formula; space group; system; measured; functional; remark; result
Y(SeO3)F; P21/m; -; -; HSE; -; formation energy -2.49 eV/atom
CaSnF6; R-3; -; -; r²SCAN; -; magnetization M 0.00 μB per atom
ZrO(C4O4); P4/m; -; -; r²SCAN; -; "D_calc 2.45 g/cm^3; formation energy with respect to competing phases 351 meV atom⁻¹; crystal binding energy relative to isolated atoms 6.42 eV/atom"
MoWSe4; P-6m2, #187; -; -; HSE06+D3; -; formation energy -0.70 eV/atom
BiH3F6; R3; -; -; HSE; -; formation energy -1.96 eV/atom
LiBiSe2; I41/amd; -; -; r²SCAN; -; magnetization M 0.00 μB per atom
AgI; P-3m1; -; AgI (β, wurtzite, P63mc): density 5.67 g/cm³; r²SCAN+D4; -; "D_calc 5.99 g/cm^3; formation energy with respect to competing phases -88 meV atom⁻¹"
SnHfS3; Pnma, #62; -; volume 23.42 Å³/atom (diffraction); r²SCAN+rVV10; -; V/N 23.7 Å3/atom
In7Mo2C; P-3m1, #164; -; -; r²SCAN; -; magnetization M 0.00 μB per atom
GaPa2Sb3; P-4m2, #115; -; -; GGA-PBEsol; -; resistivity ρ at 300 K 39.2 μΩ-cm
orthorhombic perovskite calcium hafnium sulfide; -; -; -; r²SCAN+rVV10; -; "electron density-of-states effective mass 0.62 m_e; smallest principal value of the conduction-band effective mass tensor 0.28 m_e; heaviest principal electron mass 1.25 m_e; splitting between the lowest and next conduction bands at the conduction band minimum 0.33 eV; hole density-of-states effective mass 0.89 m_e; mh* along the lightest direction 0.42 m_e"
PtIrW; Pnma, #62; -; -; r²SCAN; -; formation energy -0.22 eV/atom
ThGeTe; P4/nmm; -; -; r²SCAN+rVV10; -; V/N 27.2 Å3/atom
In3Cs2; I4/mmm, #139; -; -; r²SCAN; only rough, in a semimetal; principal plasma energy ratio ħω_p,mid/ħω_p,max 1
Cd2Hg2Sr; I4/mmm, #139; -; -; r²SCAN+rVV10; -; magnetization M 0.00 μB per atom
PbTlAu; F-43m, #216; -; -; GGA-PBEsol; -; magnetization M 0.00 μB per atom
calcium metaantimonate (CaSb2O6); P321, #150; -; CaSb2O6 (P-31m): band gap 5.0 eV (powder, optical); GW (G0W0@r²SCAN); -; calculated VBM–CBM gap 4.46 eV
La2Li2Ge3; Cmcm, #63; wavelength: 633, thickness: 10; -; r²SCAN+rVV10; -; "minimum ħω_p over polarizations 1.18 eV; reflectance (633 nm) 45 %; plasmonic FOM (−Re ε/Im ε) at 633 nm 0.00; color coordinate L* 74; redness (a*) 0.00; yellowness (b*) 2"
Zr3Se4; Cmmm, #65; -; -; GGA-PBEsol; -; calculated VBM–CBM gap 0.00 eV
Cu2YLiO4; P4/mmm, #123; -; -; r²SCAN; -; formation energy -1.88 eV/atom
Os3Eu2B5; C2, #5; -; -; LDA; -; "inverse absorption coefficient α⁻¹ at 30.4 nm from time-dependent density functional theory 20.9 nm; inverse absorption coefficient α⁻¹ at 58.4 nm from time-dependent density functional theory 9.0 nm; TD-DFT reflectivity R at λ = 30.4 nm 1.25 %; TD-DFT reflectivity R at λ = 58.4 nm 8.5 %"
Na2CsBAs2; I4/mmm, #139; -; -; rev-vdW-DF2; -; V/N 29.4 Å3/atom
VCsTeO6; P41, #76; -; -; r²SCAN; -; magnetization M 0.00 μB per atom
In2Rb3P3; P-62m, #189; -; -; r²SCAN+rVV10; -; magnetization M 0.00 μB per atom
La4As3; I-43d, #220; -; -; a learned potential, Reuss's bound at 300 K, on a structure that the potential relaxed and DFT didn't; -; MLIP-predicted bulk modulus (Reuss average) at 300 K 67.9 GPa
HfPb2O4; P21/c, #14; -; -; r²SCAN; -; "largest principal effective mass of holes 6.30 m_e; VB1–VB2 splitting at the VBM 0.21 eV; minimum energy separation to the next conduction band for states near the CBM 0.51 eV; closest approach in energy of the top valence band to the next lower band around the VBM 0.10 eV"
Ca2Si2I; R-3m, #166; -; -; r²SCAN+rVV10, from the Fermi surface; -; average plasma frequency ωp 4.18 eV
LuZrS2; R-3m; -; -; r²SCAN; -; "D_calc 7.38 g/cm^3; formation energy with respect to competing phases 151 meV atom⁻¹; crystal binding energy relative to isolated atoms 5.81 eV/atom; electronic density of states at the Fermi level N(EF) 0.44 per eV per atom"
Tc3Ti; P4/mmm, #123; -; -; r²SCAN; -; magnetization M 0.00 μB per atom
CuBiSe2; R-3m, #166; -; -; a calculation of effective masses (r²SCAN on HSE06's structure, without spin-orbit coupling); -; "average hole effective mass 0.266 m_e; electron density-of-states effective mass 0.626 m_e; smallest principal value of the conduction-band effective mass tensor 0.20 m_e; heaviest principal electron mass 0.24 m_e; splitting between the lowest and next conduction bands at the conduction band minimum 3.05 eV; hole density-of-states effective mass 1.433 m_e"
Zn2P2S6; C2/m; -; density 3.18 g/cm³ (monoclinic); r²SCAN+D4; -; "D_calc 3.22 g/cm^3; formation energy with respect to competing phases 0 meV atom⁻¹"
Cs3AuSn4; Pmmn; -; -; r²SCAN+rVV10; -; "D_calc 5.28 g/cm^3; formation energy with respect to competing phases -26 meV atom⁻¹; crystal binding energy relative to isolated atoms 2.93 eV/atom"